Simulation summary

| compound | space group | case | lab value | functional | calculated bandgap energy [eV] |
|---|---|---|---|---|---|
| TiNbSi2 | Pmmm | - | - | LDA | 0.00 |
| CdMnTe2 | Cm | under uniaxial strain of +1.5% in the [010] direction, other dimensions fixed | unstrained CdMnTe2 (alloy, F-43m): band gap 2.2 eV (293 K, optical absorption edge) | PBEsol | 0.94 |
| YAl4N5 | R-3m | biaxially strained by +1% in the (10-10) plane | - | PBE | 0.42 |
| HgZn3S4 | P-4m2 | +2.4% biaxial strain in the (001) plane, other dimensions held | - | HSE06@PBE | 2.12 |
| CuBi2LaSe5 | P3m1 | at the lattice parameters of CuBi2InSe5 | - | rVV10 | 0.24 |
| In2GeSiO7 | Cm | - | - | HSE06@PBE | 4.16 |
| fluorite-type SiO2 | - | - | SiO2 (quartz, P3121): band gap 9.0 eV (approximate) | WC | 1.92 |
| AlB2As3 | Cmc2_1 | pressure: 16 GPa | - | r2SCAN | 0.16 |